Calculations on rhombohedral ZnBeS2 (R3m, No. 160) (under uniaxial strain of +1.5% in the [0001] direction) with DFT-PBEsol yield an average volume per atom of 17 Å3/atom. With optB88-vdW, we obtain for AgCuAl2 (P3m1) an average volume per atom of 16 Å3/atom. Calculations on cubic BAs (F-43m) (+3% biaxial strain in the (001) plane) with DFT (LDA) yield an average volume per atom of 14 Å3/atom. In the lab, unstrained BAs (F-43m) shows a volume of 13.63 Å³/atom (diffraction). With DFT-PBEsol, we obtain for rock-salt BaSe (under uniaxial strain of -2% in the [111] direction) an average volume per atom of 35 Å3/atom. As measured, unstrained BaSe (Fm-3m) has a volume of 35.94 Å³/atom (diffraction). Calculations on rock-salt PbSe with rSCAN yield an average volume per atom of 29 Å3/atom. In the lab, it shows a volume of 28.71 Å³/atom (diffraction). With optB88-vdW, we obtain for trigonal Cd2SrAs2 (P-3m1, No. 164) an average volume per atom of 27 Å3/atom. Calculations on tetragonal Al2GaN3 (I4/mmm, No. 139) (ε_biax = -0.75% in the (100) plane) with DFT (LDA) yield an average volume per atom of 8 Å3/atom. Calculations on AlBP2 (P3m1) (+3% uniaxial strain along [1-100]) with DFT-PBEsol yield an average volume per atom of 16 Å3/atom. Calculations on tetragonal Ru2NbTi (P4/mmm, No. 123) with DFT-PBEsol yield an average volume per atom of 15 Å3/atom. With rev-vdW-DF2, we obtain for cubic Ti3Sb (Pm-3n, No. 223) an average volume per atom of 17 Å3/atom. Experiment gives it a volume of 17.76 Å³/atom (diffraction). Calculations on rhombohedral AlBN2 (R3m, No. 160) (ε_biax = -1% in the (11-20) plane) with DFT-PBE yield an average volume per atom of 8 Å3/atom. Calculations on tetragonal Al4La (I4/mmm, No. 139) with DFT-r2SCAN yield an average volume per atom of 21 Å3/atom. With DFT (LDA), we obtain for trigonal Ga3NP2 (P3m1, No. 156) an average volume per atom of 17 Å3/atom. With DFT-r2SCAN, we obtain for B2 GaRu (Pm-3m, No. 221) an average volume per atom of 13 Å3/atom. In the lab, it shows a volume of 13.64 Å³/atom (diffraction). Calculations on AgSbTe2 (R-3m) with DFT (LDA) yield an average volume per atom of 26 Å3/atom. As measured, AgSbTe2 (P4/mmm) has a volume of 27.91 Å³/atom (293 K, diffraction). With PET-MAD-S 1.6 (machine-learned potential), we obtain for tetragonal GaBAs2 (P-4m2, No. 115) (ε_biax = -2% in the (001) plane) an average volume per atom of 17 Å3/atom. Calculations on rhombohedral BiRbS2 (R-3m, No. 166) with DFT (LDA) yield an average volume per atom of 28 Å3/atom. Calculations on AlB2-type HfB2 with DFT-PBEsol yield an average volume per atom of 10 Å3/atom. Experimentally, HfB2 (P6/mmm) has a volume of 9.90 Å³/atom (diffraction). With DFT-PBE, we obtain for tetragonal PdHf2 (I4/mmm, No. 139) (ε_biax = -1% in the (001) plane) an average volume per atom of 19 Å3/atom. Experimentally, unstrained PdHf2 (I4/mmm) has a volume of 19.48 Å³/atom (diffraction). With DFT-PBEsol, we obtain for cubic BiK3 an average volume per atom of 39 Å3/atom. In the lab, BiK3 (P63/mmc) shows a volume of 45.17 Å³/atom (diffraction). With DFT-PBEsol, we obtain for dolomite (MgCaC2O6) an average volume per atom of 11 Å3/atom. Experimentally, MgCaC2O6 (R-3) has a volume of 10.67 Å³/atom (297 K, diffraction). With PET-OMAD-S (machine-learned potential), we obtain for tetragonal ordered Cd0.5Zn0.5O (P-4m2, No. 115) an average volume per atom of 14 Å3/atom. Calculations on trigonal Au3CsSe2 (P-3m1, No. 164) with PET-OMat-S (machine-learned potential) yield an average volume per atom of 35 Å3/atom. Experiment gives it a volume of 29.64 Å³/atom (diffraction). With GFN1-xTB (tight binding), we obtain for 2H-SiC (P63mc, No. 186) (under uniaxial strain of +1.2% in the [0001] direction) an average volume per atom of 11 Å3/atom. Experimentally, unstrained SiC (P63mc) has a volume of 10.34 Å³/atom (diffraction).